First-principles data

crystal, symmetry, system, method, remark, result, lab value
Al2GaP2N, Imm2, -, PET-OMAD-S (machine-learned potential), -, E_form -0.51 eV per atom, -
Fr6H2BrCl3, Cm, "+3% equibiaxial strain in (100), other strain components zero", PET-MAD-S 1.6 (machine-learned potential), -, strain energy 5.107 meV/atom; average in-plane stress (tensile positive) 0.591 GPa, -
AgBaSi3, I4mm, -, hybrid DFT (HSE06), -, atomic volume 20.9 Å^3/atom, -
ZnCdSn2P2As2, C2, -, DFT-PBEsol, -, atomic volume 25.0 Å^3/atom, -
ordered Ga0.5Al0.5N, R-3m, -, DFT (r2SCAN), -, atomic volume 8.8 Å^3/atom, -
chalcopyrite copper indium diselenide, I-42d, -, SOGGA, -, atomic volume 23.8 Å^3/atom, volume = 24.26 Å³/atom (diffraction)
PdTl2Cl3Br, Amm2, under uniaxial strain of -0.8% in the [001] direction, hybrid DFT (HSE06), -, theoretical VBM–CBM gap 1.97 eV, -
Sn2PtS3Se3, Cm, -, rVV10, -, lowest zone-center optical phonon frequency (negative if imaginary) 51.78 cm⁻¹, -
InLa2Si, P4/mmm, -, DFT-PBEsol, -, atomic volume 26.6 Å^3/atom, -
Ga3BP4, R3m, -, BEEF-vdW, without LO-TO splitting, highest Γ-point phonon frequency 708 cm⁻¹, -
Al5MoTi2, Pmm2, -, DFT (r2SCAN), -, room-temperature resistivity 48.2 μΩ·cm, -
ZnRu2P, P4/mmm, -, vdW-DF2, -, electronic density of states near the Fermi level (within about 0.2 eV) 0.812 states/eV per atom; average electron speed at the Fermi level 3.300 10⁵ m/s, -
α-AuTi, -, -, DFT (r2SCAN), -, "D_calc 12.08 g/cm3; mean distance to the closest neighbouring atom 2.720 Å; a 3.324 Å; unit-cell parameter c 6.093 Å; ⟨dNN⟩ (Ti site, 12-fold coordination) 2.926 Å", "a = 3.335, c = 6.028 Å"
CsCl-type InRh, -, (110) in-plane biaxial strain of +0.8%, DFT (LDA), -, atomic volume 16.0 Å^3/atom, unstrained InRh (Pm-3m): volume = 16.32 Å³/atom (diffraction)
Au2Rb4HCl, P2/m, -, PET-OMat-S (machine-learned potential), -, atomic volume 39.0 Å^3/atom, -
copper germanide (Cu3Ge), P63/mmc, -, WC, -, electronic density of states near the Fermi level (within about 0.2 eV) 0.258 states/eV per atom; relative total energy (Pm-3m phase taken as zero) -24.02 meV/atom, -
ruthenium diboride (RuB2), Pmmn, -, MS-B86bl, -, E_form -0.27 eV per atom, -
Sn2NiSrGe, I4mm, -, MACE-MPA-0 (machine-learned potential), -, "elastic tensor component C44 24.74 GPa; Poisson's ratio from the Hill-averaged bulk and shear moduli 0.313; speed of sound (longitudinal, polycrystalline) 3.756 km s⁻¹; transverse elastic wave velocity in the polycrystal 1.959 km s⁻¹; θD from the mean sound velocity 228.0 K", -
ordered In0.2Al0.8N, Imm2, -, vdW-DF-cx, -, theoretical direct band gap 2.334 eV, "In0.2Al0.8N (alloy, P63mc): band gap = 4.44 eV (film, in the basal plane, 300 K, spectroscopic ellipsometry)"
InAl2NAs2, Imm2, -1.5% biaxial strain in the (100) plane, SOGGA, -, theoretical VBM–CBM gap 0.18 eV, -
barium titanium sulfide (BaTiS3), C2/m, -, DFT (r2SCAN), without LO-TO splitting, highest Γ-point phonon frequency 413 cm⁻¹, "BaTiS3 (hexagonal room-temperature phase, P63cm): highest zone-centre phonon = 385 cm⁻¹ (300 K, polarized Raman)"
Ge4Si3C, Pm, -, hybrid DFT (HSE06), -, electronic density of states near the Fermi level (within about 0.4 eV) 0.071 states/eV per atom, -
In2SMoO8, Cmmm, -, DFT-PBEsol, doubtful, lowest zone-center optical phonon frequency (negative if imaginary) -393.2 cm⁻¹, -
Au3Pd, Fmmm, -, r2SCAN+SOC, -, atomic volume 16.7 Å^3/atom, -
CsK3H4, I4/mmm, at 4.5 GPa, CHGNet 0.3.0 (machine-learned potential), -, atomic volume 20.5 Å^3/atom, -
Mn2La4Ca2ON, I4/mmm, -, TPSS, -, magnetization M 0.75 μB per atom, -
NiMo, Pmma, -, DFT (r2SCAN), -, electronic density of states near the Fermi level (within about 0.2 eV) 0.828 states/eV per atom; average electron speed at the Fermi level 3.559 10⁵ m/s; directionally averaged bare plasma frequency 5.424 eV; ρ × λ (directional average) 7.962 10⁻¹⁶ Ω m², -
LaNi2In2B, P4/mmm, -, PET-OMat-S (machine-learned potential), -, atomic volume 17.7 Å^3/atom, -
Mo3Ta5, Pmm2, -, OFR2, -, electronic density of states near the Fermi level (within about 0.2 eV) 0.829 states/eV per atom, -
Pd5Ba, P6/mmm, -, DFT (LDA), -, atomic volume 18.3 Å^3/atom, -
bismuth tetratitanate (Bi2Ti4O11), C2/m, under uniaxial strain of -0.5% in the [010] direction, hybrid DFT (HSE06), -, a 14.74 Å; unit-cell edge length b 3.741 Å; unit-cell parameter c 10.18 Å; D_calc 6.331 g/cm3; mean distance to the closest neighbouring atom 1.932 Å; shortest center-to-vertex distance in the Ti coordination polyhedron 1.782 Å, "unstrained Bi2Ti4O11 (C2/c): density = 6.1 g/cm³ (single crystal, pycnometric)"
MgNiO2, I41/amd, +1% biaxial strain in the (001) plane, MACE-MPA-0 (machine-learned potential), not the ground state, lowest zone-center optical phonon frequency (negative if imaginary) 171.7 cm⁻¹, -